Calculated properties

| Compound | Symmetry | System | measured | Method | Mean atomic volume [Å³/atom] |
|---|---|---|---|---|---|
| Tl2GeSe3 | P-1 | -1.5% biaxial strain in the (001) plane | - | PET-MAD-S 1.6 (machine-learned potential) | 30 |
| PbSnHgSe3 | P21/m | - | - | r2SCAN | 30 |
| argutite (GeO2) | - | ε_[100] = -0.5%, uniaxial | unstrained GeO2 (P42/mnm): volume 9.26 Å³/atom (diffraction) | r2SCAN | 9 |
| hexagonal UFeGa | P-62m | - | - | PET-OMat-S (machine-learned potential) | 16 |
| tetragonal Sc6Ru4FeCo | P4/mmm | ε_[100] = +2%, uniaxial | - | CHGNet 0.3.0 (machine-learned potential) | 16 |
| stannite-type CuMn2InSe4 | I-42m | -1% uniaxial strain along [110] | - | PBEsol | 23 |
| triclinic C3H7PO2 | P-1 | external pressure of 2 GPa | - | r2SCAN+D3(BJ) | 9 |
| MnFe2In | P4/mmm | - | - | LDA | 13 |
| monoclinic ordered Ta1.5Nb0.5O5 | Cm | - | - | TM | 14 |
| tetragonal NpRh2Ge2 | I4/mmm | - | - | r2SCAN | 18 |
| orthorhombic Zn2Ga3AlIn2 | Immm | - | - | OFR2 | 18 |
| trigonal HfMn3Mg8 | P3m1 | - | - | r2SCAN | 21 |
| orthorhombic Au2GaSn2 | Cmc2_1 | ε_[010] = +1.2%, uniaxial | - | PBEsol | 24 |
| rhombohedral Fe2S3 | R-3 | - | - | PBEsol | 14 |
| trigonal Cs6OSe2 | P-3m1 | external pressure of 0.5 GPa | - | LDA | 34 |
| Si2SO3 | C2 | C2 order with 54% unlike pairs | - | SevenNet-l3i5 (machine-learned potential) | 17 |
| monoclinic AuSi4P2 | C2/m | - | - | r2SCAN | 18 |
| tetragonal Ni3P2 | P-4m2 | ε_[100] = +1%, uniaxial | - | r2SCAN+rVV10 | 12 |
| orthorhombic SrLaVO4 | Fmm2 | - | - | SevenNet-0 (machine-learned potential) | 14 |
| 4Hb-TaS2 | P6_3/mmc | - | TaS2 (Fmm2): volume 35.06 Å³/atom (diffraction) | rev-vdW-DF2 | 19 |
| In2Ga5P6Sb | R3m | +1.5% biaxial strain in the (0001) plane | - | PET-OMAD-S (machine-learned potential) | 23 |
| triclinic C4H4TlI3N2 | P-1 | external pressure of 2 GPa | - | rVV10 | 18 |
| Nb5Se4 | I4/m | - | - | PET-OMAD-S (machine-learned potential) | 18 |
| hexagonal Y3Pd2In3 | P-62m | -2.4% (0001) biaxial strain | - | PET-MAD-S 1.6 (machine-learned potential) | 23 |
| triclinic Zr4ZnCdS | P-1 | - | - | PBEsol | 20 |
| cubic RhCoAl2 | Fm-3m | - | - | PBEsol | 12 |
| monoclinic Ge3Si2C | Cm | external pressure of 6 GPa | - | r2SCAN | 17 |
| SrLi2Pd | Cmcm | - | - | HSE06 | 24 |
| orthorhombic Sr3Fe2O5 | Cmmm | - | - | SevenNet-l3i5 (machine-learned potential) | 15 |
| Y3Sc2SiTe5 | C2/m | -1.6% biaxial strain in the (010) plane | - | HSE06 | 29 |
| cubic SrPtF6 | Fm-3m | +1.5% (001) biaxial strain | - | HSE06 | 21 |
| In2Al2AsSb3 | Fmm2 | - | - | BLYP | 33 |